DFT results

## GdAgGe (gadolinium silver germanide) (P-62m)
HSE results
remark: in its own antiferromagnetic order
total magnetic moment per atom: 0.0 μ_B/atom

## cementite (Fe$_3$C)
r2SCAN+rVV10 results
total magnetic moment per atom: 1.7 μ_B/atom
experiment: saturation moment per atom 1.2 μB (cementite, 291 K, average per Fe atom at 18 C)

## pyrite FeS$_2$ (Pa-3)
vdW-DF-cx results
total magnetic moment per atom: 0.0 μ_B/atom

## half-Heusler MnNiSb
AM05 results
total magnetic moment per atom: 1.3 μ_B/atom
experiment: saturation moment per atom 1.283 μB

## B2 HfCo (Pm-3m)
vdW-DF-cx results
total magnetic moment per atom: 0.1 μ_B/atom

## Ti$_3$GeC$_2$ (P6$_3$/mmc)
r2SCANh results
total magnetic moment per atom: 0.0 μ_B/atom

## Tl2CeP2S7 (P21/c)
PBE+D3 results
remark: D3 may have made this false
total magnetic moment per atom: 0.0 μ_B/atom

## cubic Laves phase ZrFe$_2$
r²SCAN results
total magnetic moment per atom: 1.2 μ_B/atom
experiment: saturation moment per atom 1.07 μB (C15, 4.2 K)

## A15 Ti$_3$Ir
r2SCAN+rVV10 results
total magnetic moment per atom: 0.1 μ_B/atom

## rutile-type NiF$_2$
r2SCAN+D3 results
remark: in its own antiferromagnetic order
total magnetic moment per atom: 0.0 μ_B/atom

## CsGdZnTe$_3$ (cesium gadolinium zinc telluride) (Cmcm)
BEEF-vdW results
remark: in its own antiferromagnetic order
total magnetic moment per atom: 0.0 μ_B/atom

## La$_5$Si$_3$ (lanthanum silicide) (I4/mcm)
r2SCAN+D3 results
total magnetic moment per atom: 0.1 μ_B/atom

## siderite (FeCO$_3$)
r2SCAN0 results
remark: in its own antiferromagnetic order
total magnetic moment per atom: 0.0 μ_B/atom

## hcp Y (P63/mmc)
HSE results
total magnetic moment per atom: 0.7 μ_B/atom

## C1b MnPtSn
GGA-PBE results
total magnetic moment per atom: 1.2 μ_B/atom
experiment: saturation moment per atom 1.17 μB (ground state)

## Ca2Fe2O5 (Pnma)
r2SCAN+D3 results
remark: in its own antiferromagnetic order
total magnetic moment per atom: 0.0 μ_B/atom

## Cr$_{23}$C$_6$ (chromium carbide) (Fm-3m)
r2SCAN+D3 results
total magnetic moment per atom: 0.0 μ_B/atom

## MgZn2-type ScFe$_2$
optB88-vdW results
total magnetic moment per atom: 0.8 μ_B/atom
experiment: net moment 0.773 μB/atom (at 4 K, from magnetisation isotherms, on a powder)

## B20 CrSi
r2SCAN+D3 results
total magnetic moment per atom: 0.3 μ_B/atom

## CdCl2-type NiI$_2$
r2SCAN+U+rVV10 results
remark: in its own antiferromagnetic order
total magnetic moment per atom: 0.0 μ_B/atom

## LiGdF4 (I41/a)
rVV10 results
total magnetic moment per atom: 1.2 μ_B/atom

## CeCu2Si2 (I4/mmm)
rev-vdW-DF2 results
remark: in its own antiferromagnetic order
total magnetic moment per atom: 0.0 μ_B/atom

## EuO (Fm-3m)
HSE06+D3 results
total magnetic moment per atom: 3.5 μ_B/atom
experiment: saturation moment per atom 3.4 μB (rock-salt)

## K$_2$EuSiSe$_5$ (P2$_1$/c)
r2SCAN0 results
total magnetic moment per atom: 0.8 μ_B/atom

## hausmannite (Mn$_3$O$_4$)
HSE06+D3 results
remark: D3 may have made this false; in its own antiferromagnetic order
total magnetic moment per atom: 0.0 μ_B/atom
experiment: saturation moment per atom 0.264 μB (body-centred tetragonal, 0 K)

## cubic Cs$_2$KMnF$_6$
r2SCAN+D3 results
total magnetic moment per atom: 0.4 μ_B/atom

## trirutile CoSb$_2$O$_6$
r²SCAN results
remark: in its own antiferromagnetic order
total magnetic moment per atom: 0.0 μ_B/atom

## TiOCl (Pmmn)
BLYP results
remark: it relaxed far from the starting structure; in its own antiferromagnetic order
total magnetic moment per atom: 0.0 μ_B/atom

## Heusler Pd$_2$TiSn
vdW-DF-cx results
total magnetic moment per atom: 0.0 μ_B/atom

## CrP$_4$ (chromium phosphide) (C2/c)
SCAN results
total magnetic moment per atom: 0.4 μ_B/atom

## Eu3S4 (I-43d)
vdW-DF2 results
total magnetic moment per atom: 2.7 μ_B/atom

## naquite (FeSi)
BEEF-vdW results
total magnetic moment per atom: 0.0 μ_B/atom
experiment: FeSi (phase not stated): saturation moment per atom 0.1 μB (5 K, disordered alloy, per Fe atom, magnetisation measurements)